tetragonal ordered Nb0.5Ta0.5C (No. 99)
functional: HSE
remark: doubtful: it includes the strain energy of another functional's geometry
enthalpy of formation: -0.73 eV/atom

stannite HgCu2SiTe4 (No. 121)
functional: HSE
enthalpy of formation: -0.24 eV/atom

hexagonal Al3AuCu2Zr3 (No. 189)
functional: r²SCAN
enthalpy of formation: -0.54 eV/atom

monoclinic NiCu2Pt6Co3 (No. 12)
functional: HSE
enthalpy of formation: -0.32 eV/atom

tetragonal MoB (No. 141)
functional: r²SCAN
enthalpy of formation: -0.53 eV/atom
experiment: formation enthalpy = -103.9 kJ/mol (powder, 298 K)

tetragonal Ni2IrCo5Si4 (No. 121)
functional: r²SCAN
enthalpy of formation: -0.21 eV/atom

rhombohedral Cr2Mo6Ti3Zr (No. 160)
functional: DFT-LDA
remark: doubtful: it includes the strain energy of another functional's geometry
enthalpy of formation: 0.00 eV/atom

monoclinic MoTa2CB2 (No. 6)
functional: r²SCAN
enthalpy of formation: -0.33 eV/atom